Computed values

Compound & Space group & Theory & Result & observed \\
\hline
Na$_6$Si$_2$O$_7$ & P1 & DFT-LDA & volume 12.2 Å³ per atom & - \\
InAgRb$_2$Br$_6$ & P2$_1$/c & HSE06 hybrid DFT & computed least direct gap 1.97 eV & - \\
BiOCl & R$\bar{3}$m & r2SCAN+rVV10 & magnetic moment 0.00 μB per atom & - \\
ilmenite-type LiNbO3 & R-3 & HSE06 hybrid DFT & volume 11.2 Å³ per atom & volume 11.26 Å³/atom (diffraction) \\
TiAlGe & I41/amd & r2SCAN meta-GGA & volume 15.9 Å³ per atom & - \\
SnBr$_2$ & I4$_1$/amd & r2SCAN+rVV10 & volume 34.6 Å³ per atom & - \\
VO$_5$P & C2/m & r2SCAN+rVV10 & computed band gap 2.04 eV & - \\
IrMnBaO$_6$ & P$\bar{3}$1c & r2SCAN+U & density 6.13 g/cm³; energy above competing phases -24 meV/atom & - \\